DFT results

Within r2SCAN, monoclinic NbTaC2 (No. 12) (under uniaxial strain of +1.6% in the [001] direction) is found to have a unit cell dimension a of 10.45 Å, a b-axis length of 3.153 Å, a c-axis lattice parameter of 5.573 Å, a ρ_calc of 10.95 g cm⁻³, a mean nearest-neighbor separation of 2.232 Å and a shortest Ta–neighbor distance in the first coordination shell of 2.221 Å.
Within PBE, ZnIn2Te4 (I-4) (+1.6% biaxial strain in the (001) plane) is found to have a unit cell dimension a of 6.349 Å, a c-axis lattice parameter of 12.43 Å, a ρ_calc of 5.339 g cm⁻³, a mean nearest-neighbor separation of 2.752 Å, a shortest Te–neighbor distance in the first coordination shell of 2.710 Å and a distance from tellurium to the furthest atom in its first coordination sphere of 2.860 Å. When unstrained ZnIn2Te4 (defect chalcopyrite, I-4) is measured, a = 6.122, c = 12.24 Å (298 K) and the density is 5.83 g/cm³.
trigonal Pb5SnC4Ge2 (No. 156) (pressure: 2 GPa) was studied in PBEsol, where its unit cell dimension a equals 3.610 Å, its c-axis lattice parameter equals 22.06 Å, its ρ_calc equals 8.990 g cm⁻³, its mean nearest-neighbor separation equals 2.387 Å, its shortest Ge–neighbor distance in the first coordination shell equals 2.766 Å and its distance from germanium to the furthest atom in its first coordination sphere equals 3.007 Å.
Within LDA, orthorhombic NbTaMo2O8 (No. 35) (ε_biax = -3% in the (001) plane) is found to have a unit cell dimension a of 6.668 Å, a b-axis length of 6.681 Å, a c-axis lattice parameter of 5.857 Å, a ρ_calc of 7.558 g cm⁻³, a mean nearest-neighbor separation of 1.941 Å and a shortest O–neighbor distance in the first coordination shell of 1.878 Å.
Within rVV10, monoclinic IrOsS4 (No. 10) (pressure: 1.5 GPa) is found to have a unit cell dimension a of 4.945 Å, a b-axis length of 3.515 Å, a c-axis lattice parameter of 6.179 Å, a ρ_calc of 7.896 g cm⁻³, a mean nearest-neighbor separation of 2.394 Å and a shortest Os–neighbor distance in the first coordination shell of 2.389 Å.
orthorhombic Cr2MgO4 (No. 36) (under uniaxial strain of -0.5% in the [001] direction) was studied in PBE, where its unit cell dimension a equals 2.918 Å, its b-axis length equals 9.414 Å, its c-axis lattice parameter equals 9.715 Å, its ρ_calc equals 4.787 g cm⁻³, its mean nearest-neighbor separation equals 1.992 Å and its shortest O–neighbor distance in the first coordination shell equals 1.963 Å. Experiment gives unstrained Cr2MgO4 (magnesiochromite (spinel), Fd-3m) a density of 4.39 g/cm³.
tetragonal FeMnTi2 (No. 123) (ε_biax = +1.5% in the (001) plane) was studied in PBE, where its unit cell dimension a equals 3.012 Å, its c-axis lattice parameter equals 5.898 Å, its ρ_calc equals 6.411 g cm⁻³, its mean nearest-neighbor separation equals 2.590 Å, its shortest Fe–neighbor distance in the first coordination shell equals 2.590 Å and its distance from iron to the furthest atom in its first coordination sphere equals 2.590 Å.
orthorhombic ZrHf5Sc2N2 (No. 38) (ε_biax = -0.75% in the (100) plane) was studied in PBEsol, where its unit cell dimension a equals 9.556 Å, its b-axis length equals 3.141 Å, its c-axis lattice parameter equals 11.89 Å, its ρ_calc equals 10.25 g cm⁻³, its mean nearest-neighbor separation equals 2.349 Å and its shortest Hf–neighbor distance in the first coordination shell equals 2.157 Å.
hexagonal-diamond Ge (No. 194) was studied in PBE, where its unit cell dimension a equals 4.064 Å, its c-axis lattice parameter equals 6.697 Å, its ρ_calc equals 5.037 g cm⁻³ and its mean nearest-neighbor separation equals 2.492 Å. As measured, Ge (P63/mmc) has a = 3.986, c = 6.577 Å (nanostructure, synchrotron X-ray diffraction). As measured, Ge (cubic, Fd-3m) has a density of 5.33 g/cm³ (298 K).
Ir2Pt2GeSi3 (Pm) (+1% uniaxial strain along [100]) was studied in r2SCAN, where its unit cell dimension a equals 5.536 Å, its b-axis length equals 3.574 Å, its c-axis lattice parameter equals 6.094 Å, its ρ_calc equals 12.83 g cm⁻³, its mean nearest-neighbor separation equals 2.415 Å and its shortest Ir–neighbor distance in the first coordination shell equals 2.392 Å.
Within r2SCAN, trigonal InCdCuO3 (No. 156) (pressure: 15 GPa) is found to have a unit cell dimension a of 3.242 Å, a c-axis lattice parameter of 7.407 Å, a ρ_calc of 8.345 g cm⁻³, a mean nearest-neighbor separation of 2.160 Å, a shortest O–neighbor distance in the first coordination shell of 2.092 Å and a distance from oxygen to the furthest atom in its first coordination sphere of 2.416 Å.
Within PBE, rhombohedral SnSi5C6 (No. 146) (under uniaxial strain of -2.25% in the [1-100] direction) is found to have a unit cell dimension a of 5.418 Å, a c-axis lattice parameter of 15.67 Å, a ρ_calc of 4.085 g cm⁻³, a mean nearest-neighbor separation of 1.904 Å, a shortest Si–neighbor distance in the first coordination shell of 1.857 Å and a distance from silicon to the furthest atom in its first coordination sphere of 1.979 Å.
Within PBE, CsRbLu2Se4 (P-1) (C2/m order) is found to have a unit cell dimension a of 4.179 Å, a b-axis length of 7.240 Å, a c-axis lattice parameter of 8.524 Å, a ρ_calc of 5.935 g cm⁻³ and a mean nearest-neighbor separation of 3.011 Å.
Pt8GeSi7 (Pm) (+1.5% biaxial strain in the (100) plane) was studied in PBEsol, where its unit cell dimension a equals 5.525 Å, its b-axis length equals 7.347 Å, its c-axis lattice parameter equals 6.023 Å, its ρ_calc equals 12.43 g cm⁻³, its mean nearest-neighbor separation equals 2.425 Å and its shortest Pt–neighbor distance in the first coordination shell equals 2.405 Å.
hexagonal ZrRbBr3 (No. 194) was studied in PBEsol, where its unit cell dimension a equals 7.851 Å, its c-axis lattice parameter equals 5.665 Å, its ρ_calc equals 4.573 g cm⁻³, its mean nearest-neighbor separation equals 2.924 Å, its shortest Br–neighbor distance in the first coordination shell equals 2.765 Å and its distance from bromine to the furthest atom in its first coordination sphere equals 2.765 Å.
Within r2SCAN, orthorhombic PtTiSiGe (No. 31) is found to have a unit cell dimension a of 3.598 Å, a b-axis length of 5.564 Å, a c-axis lattice parameter of 6.364 Å, a ρ_calc of 8.957 g cm⁻³, a mean nearest-neighbor separation of 2.554 Å and a shortest Ge–neighbor distance in the first coordination shell of 2.558 Å.
orthorhombic In3AsSb2 (No. 44) (under uniaxial strain of +0.75% in the [100] direction) was studied in PBE, where its unit cell dimension a equals 4.632 Å, its b-axis length equals 13.77 Å, its c-axis lattice parameter equals 6.437 Å, its ρ_calc equals 5.362 g cm⁻³, its mean nearest-neighbor separation equals 2.752 Å and its shortest In–neighbor distance in the first coordination shell equals 2.685 Å.
orthorhombic AlIn2As2Sb (No. 44) (under uniaxial strain of +2.4% in the [001] direction) was studied in r2SCAN, where its unit cell dimension a equals 4.279 Å, its b-axis length equals 4.309 Å, its c-axis lattice parameter equals 18.81 Å, its ρ_calc equals 5.059 g cm⁻³, its mean nearest-neighbor separation equals 2.613 Å and its shortest Al–neighbor distance in the first coordination shell equals 2.526 Å.
Within PBE, Hf2WVO8 (C2/m) is found to have a unit cell dimension a of 9.606 Å, a b-axis length of 6.269 Å, a c-axis lattice parameter of 4.802 Å, a ρ_calc of 8.267 g cm⁻³, a mean nearest-neighbor separation of 2.002 Å and an interaxial angle β in the conventional cell of 90.65 degrees.
monoclinic PtZrS4 (No. 10) (under uniaxial strain of +2.4% in the [010] direction) was studied in PBE+D3(BJ), where its unit cell dimension a equals 5.577 Å, its b-axis length equals 3.694 Å, its c-axis lattice parameter equals 5.791 Å, its ρ_calc equals 5.781 g cm⁻³, its mean nearest-neighbor separation equals 2.454 Å and its shortest S–neighbor distance in the first coordination shell equals 2.433 Å.
Within PBEsol, tetragonal TiSr2N2Br2 (No. 139) (under uniaxial strain of -0.8% in the [001] direction) is found to have a unit cell dimension a of 4.110 Å, a c-axis lattice parameter of 16.09 Å, a ρ_calc of 5.021 g cm⁻³, a mean nearest-neighbor separation of 2.427 Å, a shortest N–neighbor distance in the first coordination shell of 2.055 Å and a distance from nitrogen to the furthest atom in its first coordination sphere of 2.055 Å.
Within PBEsol, Nb5Si3 (P63/mcm) (-1% biaxial strain in the (11-20) plane) is found to have a unit cell dimension a of 7.463 Å, a c-axis lattice parameter of 5.169 Å, a ρ_calc of 7.246 g cm⁻³, a mean nearest-neighbor separation of 2.579 Å, a shortest Nb–neighbor distance in the first coordination shell of 2.570 Å and a distance from niobium to the furthest atom in its first coordination sphere of 3.259 Å. Experiment gives unstrained Nb5Si3 (hexagonal, P63/mcm) a = 7.521, c = 5.238 Å (stabilized by carbon, nitrogen and boron) and a density of 7.05 g/cm³ (stabilized by carbon, nitrogen and boron).
Within PBEsol, monoclinic Zn2CaPAs (No. 10) is found to have a unit cell dimension a of 4.519 Å, a b-axis length of 3.854 Å, a c-axis lattice parameter of 6.142 Å, a ρ_calc of 4.338 g cm⁻³, a mean nearest-neighbor separation of 2.504 Å and an interaxial angle β in the conventional cell of 97.98 degrees.
tetragonal LiCs2SbBr6 (No. 123) was studied in LDA, where its unit cell dimension a equals 5.421 Å, its c-axis lattice parameter equals 10.92 Å, its ρ_calc equals 4.525 g cm⁻³ and its mean nearest-neighbor separation equals 2.868 Å.